Calculated properties

V6WO12 (R-3) by GGA-PBEsol => density of states within about 0.4 eV of the Fermi level 0.596 states/eV per atom, spin polarisation near the Fermi level 81.85 %, shear modulus (Hill average) 76.84 GPa, Young's modulus (Hill average) 207.0 GPa, elastic constant C11 305.7 GPa, elastic constant C12 195.8 GPa
MoVS3Se (P3m1), Bi substituting for V (next to 6 S), 1 in 6 by LDA => density of states within about 0.4 eV of the Fermi level 0.289 states/eV per atom, spin polarisation near the Fermi level -11.52 %, net spin moment of the cell 2.416 μB, largest spin moment on one atom 0.867 μB
V4GaC2 (Cmcm), In substituting for Ga, 1 in 6 by LDA => density of states within about 0.4 eV of the Fermi level 0.668 states/eV per atom
W2P3 (C2/m, monoclinic), substitutional As impurity at the P site (site 1 of 3), 1 in 18 by rev-vdW-DF2 => density of states within about 0.4 eV of the Fermi level 0.358 states/eV per atom
Ta3AlB8 (P6/mmm, hexagonal), substitutional Nb impurity at the Ta site (site 1 of 2), 1 in 12 by r²SCAN => density of states within about 0.4 eV of the Fermi level 0.237 states/eV per atom
Hf4Zr3C2N5 (P1, triclinic) by HSE => density of states within about 0.4 eV of the Fermi level 0.233 states/eV per atom
LaRhPd2Al4 (R-3m), neutral Pd-on-Rh antisite, 32-atom cell by GGA-PBEsol => density of states within about 0.4 eV of the Fermi level 0.493 states/eV per atom
YMn2Ge2 (I4/mmm) by mBEEF => density of states within about 0.4 eV of the Fermi level 0.549 states/eV per atom, spin polarisation near the Fermi level -44.31 %, largest spin moment on one atom 3.759 μB; vs experiment: ordered moment = 2.23 μB (for Mn, 2 K, neutron powder diffraction)
ZrTiCSe (P63mc, hexagonal), neutral native Ti interstitial, 32-atom cell by GGA-PBEsol => density of states within about 0.4 eV of the Fermi level 0.395 states/eV per atom
Cu2C3S3 (P-1, triclinic), substitutional Sb impurity at the C site (site 1 of 3), 1 in 12 by HSE12s => density of states within about 0.4 eV of the Fermi level 0.198 states/eV per atom
D019 MoCo3 (P63/mmc, hexagonal), substitutional W impurity at the Co site, 1 in 18 by GGA-PBEsol => density of states within about 0.4 eV of the Fermi level 1.038 states/eV per atom, net spin moment of the cell 0.000 μB, largest spin moment on one atom 0.000 μB
ScZrCoGe2 (C2/m, monoclinic), neutral antisite Co on the Sc sublattice, 30-atom cell by r²SCAN => density of states within about 0.4 eV of the Fermi level 0.568 states/eV per atom, spin polarisation near the Fermi level -3.67 %, net spin moment of the cell 6.152 μB, largest spin moment on one atom 1.900 μB
Ni3In (P63/mmc, hexagonal), substitutional Ta impurity at the In site, 1 in 6 by HSE => density of states within about 0.4 eV of the Fermi level 0.367 states/eV per atom, spin polarisation near the Fermi level -13.80 %, largest spin moment on one atom 0.708 μB
Ta3W2Mo3 (R-3m) by GGA-PBEsol => density of states within about 0.4 eV of the Fermi level 0.543 states/eV per atom
Zr2TaSe4STe (Cm) by r2SCAN+D3(BJ) => density of states within about 0.4 eV of the Fermi level 0.371 states/eV per atom, shear modulus (Hill average) 23.25 GPa, Young's modulus (Hill average) 56.53 GPa, energy of mixing from Zr2TaSe5Te and Zr2TaS5Te in the Cm structure 2.655 meV/atom, Poisson's ratio (Hill average) 0.216
hcp Ag (P63/mmc), In substituting for Ag, 1 in 36 by GGA-PBEsol (remark: doubtful) => density of states within about 0.4 eV of the Fermi level 0.254 states/eV per atom
Ba2Al4Si3Ge (P-4m2, tetragonal), neutral missing Al atom (site 1 of 3), 30-atom cell by r²SCAN => density of states within about 0.4 eV of the Fermi level 0.264 states/eV per atom
Fe3Pt4PdNi4 (Pm, monoclinic), neutral antisite Pt on the Fe sublattice (next to 5 Ni and 7 Pt), 24-atom cell by r²SCAN => density of states within about 0.4 eV of the Fermi level 0.703 states/eV per atom, spin polarisation near the Fermi level -50.45 %, net spin moment of the cell 27.09 μB, largest spin moment on one atom 3.425 μB
Zr2CuAs4 (P-4m2, tetragonal), neutral missing Zr atom, 28-atom cell by HSE => density of states within about 0.4 eV of the Fermi level 0.275 states/eV per atom
YCu3Al2 (Cmmm, orthorhombic), substitutional La impurity at the Y site, 1 in 6 by HSE => density of states within about 0.4 eV of the Fermi level 0.335 states/eV per atom
Ag3CuIn8 (P422, tetragonal), neutral missing Ag atom (site 3 of 3), 24-atom cell by r²SCAN => density of states within about 0.4 eV of the Fermi level 0.388 states/eV per atom
Ag3AsO4 (P-43n), Se substituting for As, 1 in 4 by LDA => density of states within about 0.4 eV of the Fermi level 0.051 states/eV per atom
Bi2Te3-type In2Te3 (R-3m), Zr substituting for In, 1 in 14 by vdW-DF3-opt1 => density of states within about 0.4 eV of the Fermi level 0.378 states/eV per atom
LaPd2Al3 (P6/mmm, hexagonal) by GGA-PBEsol => density of states within about 0.4 eV of the Fermi level 0.486 states/eV per atom
1T-ZrTe2 (P-3m1), Li substituting for Zr, 1 in 9 by rVV10 => density of states within about 0.4 eV of the Fermi level 0.380 states/eV per atom
Hf5Co2Pt (Fmmm), Ag substituting for Pt, 1 in 4 by HSE => density of states within about 0.4 eV of the Fermi level 0.618 states/eV per atom
MgB (R-3m, rhombohedral) by LDA => density of states within about 0.4 eV of the Fermi level 0.224 states/eV per atom
VFe4Al3 (P4/mmm, tetragonal) by BEEF-vdW => density of states within about 0.4 eV of the Fermi level 0.802 states/eV per atom, spin polarisation near the Fermi level -46.73 %, largest spin moment on one atom 0.742 μB
K2AuBr4 (P4/mmm, tetragonal), substitutional Rb impurity at the K site, 1 in 8 by r²SCAN => density of states within about 0.4 eV of the Fermi level 0.314 states/eV per atom
ZrTaC2 (R-3m, rhombohedral), neutral missing Ta atom, 32-atom cell by HSE => density of states within about 0.4 eV of the Fermi level 0.162 states/eV per atom
Pb2TaRuO6 (R-3), Tl substituting for Pb, 1 in 6 by GGA-PBEsol => density of states within about 0.4 eV of the Fermi level 0.340 states/eV per atom, spin polarisation near the Fermi level -48.72 %, net spin moment of the cell 3.991 μB, largest spin moment on one atom 0.846 μB
Ta3Pd2 (I4/mmm) by v2-sregTM => density of states within about 0.4 eV of the Fermi level 0.733 states/eV per atom